Simulation summary

At the r²SCAN level, 15R-ZnS ([112̄0] axis strained uniaxially by +2.4%) (remark: without LO-TO splitting) shows a highest optical phonon frequency at Γ of 338 1/cm. Experiment gives unstrained ZnS (F-43m) a highest zone-centre phonon of 277 cm⁻¹ (Raman scattering at room temperature).

According to HSE06, tetragonal Al₃PAs₂ (I4/mmm, #139) has a calculated E_g of 0.00 eV.

At the r2SCAN+SOC level, trigonal KCdBiCl₆ (P312, #149) shows a CBM effective mass of 1.68 m_e.

At the r²SCAN level, hexagonal Mg₂ZnBN₃ (P6₃/mmc, #194) shows a harmonic average of the effective mass of holes over crystal directions of 0.474 m_e.

According to N12, rhombohedral In₃Ga₂P₄Sb (R3m, #160) has a cell volume per atom of 24.6 Å^3/atom.

At the TM level, orthorhombic AlNbO₄ (Pnc2, #30) ([100] axis strained uniaxially by +2.4%) shows a cell volume per atom of 10.2 Å^3/atom.

According to HSE06, trigonal Be₃PbS₃Se (P3m1, #156) has a cell volume per atom of 18.8 Å^3/atom.

According to r²SCAN, tetragonal Ta₃Mo (P4/mmm, #123) has a cell volume per atom of 17.3 Å^3/atom.